Simulation summary

compound & symmetry & system & functional & remark & volume per atom [Å3/atom] & lab value \\
\hline
cubic ZnNi4Zr & F-43m, no. 216 & - & PET-OMat-S (machine-learned potential) & - & 12.9 & - \\
MnP-type PtGe & - & ε_biax = +2.25% in the (001) plane & LDA & - & 16.1 & unstrained PtGe (Pnma): volume 16.08 Å³/atom (diffraction) \\
monoclinic CdSnO2 & Cm, no. 8 & - & LDA & - & 15.3 & - \\
monoclinic NbTaY2O8 & C2, no. 5 & ε_biax = -1.2% in the (010) plane & SevenNet-l3i5 (machine-learned potential) & - & 12.5 & - \\
tetragonal Pb2Pd & I4/mcm, no. 140 & - & PET-OMat-S (machine-learned potential) & - & 24.5 & volume 22.95 Å³/atom (diffraction) \\
pyrite-type PdS2 & - & - & LDA & - & 16.3 & PdS2 (Pbca): volume 18.99 Å³/atom (diffraction) \\
Hf3Zr3Al2N2 & Amm2 & +2.4% biaxial strain in the (100) plane & GGA-PBEsol & - & 17.2 & - \\
orthorhombic MoW6 & Fmmm, no. 69 & [010] axis strained uniaxially by +1.5% & GGA-PBEsol & - & 15.7 & - \\
rhombohedral BiTi2LaO6 & R32, no. 155 & - & SevenNet-l3i5 (machine-learned potential) & - & 12.4 & - \\
WMoO5 & Amm2 & +3.6% biaxial strain in the (001) plane & SevenNet-0 (machine-learned potential) & - & 14.9 & - \\
orthorhombic ordered Zr0.5Hf0.5Pb & Pmma, no. 51 & - & LDA & - & 22.5 & - \\
tetragonal ReK2F4Cl2 & P4/mmm, no. 123 & - & MACE-MPA-0 (machine-learned potential) & - & 21.0 & - \\
monoclinic CdPTe3 & C2/m, no. 12 & ε_biax = +1.2% in the (001) plane & PBE+D3(BJ) & - & 30.3 & - \\
orthorhombic CuAl & Pmmn, no. 59 & ε_biax = +2.4% in the (010) plane & PET-MAD-S 1.6 (machine-learned potential) & - & 13.5 & unstrained CuAl (C2/m): volume 14.03 Å³/atom (diffraction) \\
B3 AgCl & - & - & LDA & - & 24.0 & AgCl (Fm-3m): volume 21.33 Å³/atom (diffraction) \\
Pb2HfSnTe6 & P-3m1 & at 3 GPa & MACE-MPA-0 (machine-learned potential) & doubtful: it relaxed to a cell whose proportions differ from the given one's by over 8% & 31.0 & - \\
Co5Mo3 & R32 & - & AM05 & - & 12.0 & - \\
Hg5SSe3Te & Imm2 & - & PET-OMat-S (machine-learned potential) & - & 31.2 & - \\
tetragonal NaBr2F & P4/mmm, no. 123 & P = 1 GPa & LDA & - & 21.1 & - \\
orthorhombic Zn4Ag2AuPt & Pmmm, no. 47 & - & GGA-PBE & - & 15.7 & - \\
CoAgCu2 & Pmm2 & +1.6% uniaxial strain along [001] & PET-OMat-S (machine-learned potential) & - & 13.3 & - \\
monoclinic ordered Ge0.25Si0.75O2 & P2/m, no. 10 & ε_biax = +2% in the (001) plane & GGA-PBEsol & - & 8.4 & - \\
trigonal ordered Hf0.5Zr0.5N & P-3m1, no. 164 & P-3m1-type order, 12% pairs of dissimilar atoms & PET-MAD-S 1.6 (machine-learned potential) & - & 11.8 & - \\
W2Co9Ni12B6 & Fm-3m & - & GGA-PBE & - & 9.8 & - \\